First-principles data

1. CuCo$_2$P$_2$I$_2$ (space group F$\bar{4}$3m), cell parameters taken from CuRh$_2$P$_2$I$_2$: PBE net spin moment 0.14 μ_B/atom
2. spinel iron thiochromite, ε$_{biax}$ = -1.5% in the (001) plane: r2SCAN (remark: not the ground state) net spin moment 1.43 μ_B/atom; vs experiment: unstrained FeCr2S4 (spinel, Fd-3m): saturation moment per atom = 0.227 μB
3. TlCrOF$_3$ (space group P2$_1$): PBE+U net spin moment 0.33 μ_B/atom
4. C14 Laves phase TiFe$_2$, uniaxial strain ∥ [11$\bar{2}$0]: +3%: r2SCAN (remark: doubtful) net spin moment 1.06 μ_B/atom
5. vanadium(IV) telluride (VTe$_2$), nanosheet, strained +2% along both in-plane axes: HSE06 (remark: doubtful) net spin moment 0.46 μ_B/atom
6. Cr$_4$TiCN$_4$ (space group P3m1): r2SCAN net spin moment 0.29 μ_B/atom
7. K2SrNiN6O12 (space group Fm-3), at 3 GPa: r2SCAN net spin moment 0.09 μ_B/atom
8. trigonal S2 Se2 V1 W1 (space group P3m1, no. 156), (0001) in-plane biaxial strain of +2.4%, no out-of-plane cell relaxation: rev-vdW-DF2 net spin moment 0.13 μ_B/atom
9. MgCoO$_3$ (space group Pm$\bar{3}$m): LAK (remark: doubtful) net spin moment 0.50 μ_B/atom
10. Ba2CoWS6 (space group Fm-3m), at 8 GPa: AM05 net spin moment 0.08 μ_B/atom
11. double perovskite Ba2CoMoO6, biaxial ε∥ = +2%, (001) plane: SCAN net spin moment 0.30 μ_B/atom
12. Mn$_2$VCr$_3$O$_8$ (space group C2/m): PBE+U net spin moment 0.07 μ_B/atom
13. Ni$_3$PbTeO$_8$ (space group Fdd2): PBE+U net spin moment 0.00 μ_B/atom
14. full-Heusler MnCo$_2$Ga: revPBE net spin moment 1.02 μ_B/atom; vs experiment: saturation moment per atom = 1.01 μB (L21, spontaneous magnetisation at 4.2 or 5 K)
15. cubic lead hafnium ruthenium oxide Pb2HfRuO6 (space group Fm-3m, no. 225), ε_[110] = +1.5%, uniaxial: PBEsol net spin moment 0.20 μ_B/atom
16. Ca$_3$TiCAs$_2$ (space group P$\bar{6}$m2), at a pressure of 2 GPa: PBEsol (remark: not the ground state) net spin moment 0.17 μ_B/atom
17. cementite-type tricobalt carbide, -3.6% [100] uniaxial strain, lateral dimensions fixed: LDA net spin moment 0.72 μ_B/atom
18. RhNi$_2$Ag (space group P3m1): AM05 net spin moment 0.47 μ_B/atom
19. FeCoO$_4$, nanosheet: PBE+U net spin moment 0.83 μ_B/atom
20. VTaO$_4$ (space group P$\bar{4}$m2): PBEsol net spin moment 0.33 μ_B/atom
21. CoCu (space group Pmm2), ε$_{biax}$ = +1.5% in the (001) plane: PBE net spin moment 0.78 μ_B/atom
22. Fe$_9$AuSn$_2$ (space group Cmmm): PBEsol net spin moment 1.74 μ_B/atom
23. Cr$_2$HfZrN$_4$ (space group Cmmm), biaxially strained by -4.5% in the (001) plane, cell otherwise fixed: PBE net spin moment 0.66 μ_B/atom
24. Sb2V2P3Cl3 (space group Pmm2), at 1.5 GPa: AM05 net spin moment 0.36 μ_B/atom
25. B2 cobalt monosilicide, cell parameters taken from CoAl: PBE net spin moment 0.34 μ_B/atom
26. Bi$_2$CoAlO$_6$ (space group Pmm2): LDA+U (remark: not the ground state) net spin moment 0.40 μ_B/atom
27. EuCd$_2$Sb$_2$ (space group P$\bar{3}$m1), at a pressure of 6 GPa: PBEsol+U net spin moment 1.40 μ_B/atom; vs experiment: EuCd2Sb2 (trigonal layered, CaAl2Si2 type, P-3m1) at ambient pressure: saturation moment per atom = 1.39 μB (single crystal, 1.8 K, SQUID magnetization)
28. manganous sulfide (MnS) (space group R$\bar{3}$m), cell parameters taken from MnSe: LDA net spin moment 0.00 μ_B/atom
29. Mn$_3$Al (space group I4/mmm), ε$_{biax}$ = +1% in the (001) plane: PBEsol net spin moment 0.32 μ_B/atom
30. Cu$_3$Co (space group Fm$\bar{3}$m), cell parameters taken from Cu$_3$Al: PBE net spin moment 0.39 μ_B/atom
31. cubic perovskite monostrontium ruthenate: PBEsol (remark: not the ground state) net spin moment 0.31 μ_B/atom; vs experiment: SrRuO3 (Pnma): net moment = 0.324 μB/atom (roughly, extrapolated to 0 K, by SQUID magnetometry, on a single crystal)
32. KEuHfNbO$_6$ (space group F$\bar{4}$3m): PBEsol net spin moment 0.70 μ_B/atom